{"compound": "triclinic H3Se2", "space_group": "P1, #1", "system": "pressure: 1 GPa", "method": "DFT (LDA)", "calculated band gap [eV]": 1.3}
{"compound": "trigonal PtS6Ti2", "space_group": "P-3m1, #164", "system": "lattice parameters set to Hf2PtS6 values", "method": "r²SCAN+D3(BJ)", "remark": "doubtful: a control may not isolate what it is meant to, or may not be quite as described", "elastic constant C44 [GPa]": 10.72}
{"compound": "monoclinic MnO4Zr", "space_group": "P21/c, #14", "system": "lattice parameters set to TiMnO4 values", "method": "DFT-HSE06", "calculated smallest direct gap [eV]": 2.739, "largest spin moment on one atom [μB]": 2.810}
{"compound": "trigonal Cl6HfRu", "space_group": "P-31m, #162", "method": "DFT (LDA)", "energy of formation [eV/atom]": -1.5}
{"compound": "Ti2Ni4AlGa", "space_group": "P4/mmm", "method": "AM05", "remark": "doubtful: it relaxed to a cell whose proportions differ from the given one's by over 8%", "density of states within about 0.2 eV of the Fermi level [states/eV per atom]": 0.888}
{"compound": "tetragonal C4H8I4Sn", "space_group": "P-421c, #114", "system": "pressure: 6 GPa", "method": "rVV10", "lowest optical phonon at the zone centre (negative if imaginary) [cm⁻¹]": -37.38}
{"compound": "InGaAl2BP5", "space_group": "Cm", "method": "TASK", "mean electron mass [m_e]": 0.36}
{"compound": "orthorhombic MoTa5", "space_group": "Cmmm, #65", "system": "pressure: 8 GPa", "method": "MACE-MPA-0 (machine-learned potential)", "volume [Å³/atom]": 17}
{"compound": "orthorhombic IrMoSi", "space_group": "Pnma, #62", "system": "lattice parameters set to MoCoSi values", "method": "DFT-HSE06", "density of states within about 0.4 eV of the Fermi level [states/eV per atom]": 0.418}
{"compound": "trigonal Bi2Ga2Se5", "space_group": "P-3m1, #164", "method": "r²SCAN+rVV10", "density of states within about 0.2 eV of the Fermi level [states/eV per atom]": 0.179}
{"compound": "tetragonal FeNi5", "space_group": "P4/mmm, #123", "system": "(001) biaxial strain, ε = +2%", "method": "EAM (force field)", "volume [Å³/atom]": 11}
{"compound": "hexagonal ordered W0.25Mo0.75Se2", "space_group": "P-6m2, #187", "system": "(0001) biaxial strain, ε = -3%", "method": "MGGAC", "hole mass (harmonic mean over directions) [m_e]": 0.769}
{"compound": "triclinic C32H34N2O2S2", "space_group": "P-1, #2", "system": "pressure: 1.5 GPa", "method": "DFT (LDA)", "remark": "doubtful", "mean electron mass [m_e]": 1.60}
{"compound": "Y3Ru2Au", "space_group": "P4/mmm", "method": "PET-OMat-S (machine-learned potential)", "lowest optical phonon at the zone centre (negative if imaginary) [cm⁻¹]": 52.34}
{"compound": "orthorhombic Al7Ti2", "space_group": "Fmmm, #69", "method": "DFT-PBEsol", "lowest optical phonon at the zone centre (negative if imaginary) [cm⁻¹]": 126.7}
{"compound": "orthorhombic AsCo2MgP", "space_group": "Fmm2, #42", "system": "atomic ordering with I4mm symmetry", "method": "DFT-r2SCAN", "volume [Å³/atom]": 14}
{"compound": "rhombohedral CMgN2", "space_group": "R-3m, #166", "method": "DFT (LDA)", "hole mass (harmonic mean over directions) [m_e]": 1.143}
{"compound": "triclinic C10H4Cl5NO2S", "space_group": "P-1, #2", "system": "ε_[001] = -2%, uniaxial", "method": "r²SCAN+rVV10", "mean electron mass [m_e]": 4.28}
{"compound": "orthorhombic Bi4Ti", "space_group": "Ibam, #72", "method": "rVV10", "calculated band gap [eV]": 0.0}
{"compound": "triclinic C5H3ClN2O2", "space_group": "P1, #1", "system": "pressure: 4 GPa", "method": "rVV10", "onset of strong absorption (10 per μm) [eV]": 2.311, "reflectance at 589 nm [%]": 21.19, "refractive index at 589 nm": 2.706, "extinction coefficient at 589 nm": 0.018, "refractive index at 193 nm": 1.504, "extinction coefficient at 193 nm": 0.556}
{"compound": "rhombohedral Cu4MgTi3", "space_group": "R-3m, #166", "method": "vdW-DF-C09", "remark": "doubtful: it includes the strain energy of another functional's geometry", "energy of formation [eV/atom]": 0.0}
{"compound": "monoclinic Al2O4Pb", "space_group": "P21/m, #11", "system": "lattice parameters set to CaAl2O4 values", "method": "AM05", "calculated smallest direct gap [eV]": 3.192}
{"compound": "trigonal Al2PdPt3Y2", "space_group": "P3m1, #156", "system": "ε_[0001] = -1.5%, uniaxial", "method": "DFT-r2SCAN", "density of states within about 0.2 eV of the Fermi level [states/eV per atom]": 0.517, "energy relative to the unstrained cell [meV/atom]": 1.658, "uniaxial stress, positive in tension [GPa]": -1.884}
{"compound": "wurtzite ZnO", "space_group": "P63mc", "system": "-2.4% biaxial strain in the (10-10) plane", "lab value": "unstrained ZnO (P63mc): volume 11.80 Å³/atom (diffraction)", "method": "PET-OMat-S+D3(BJ) (machine-learned potential)", "volume [Å³/atom]": 12}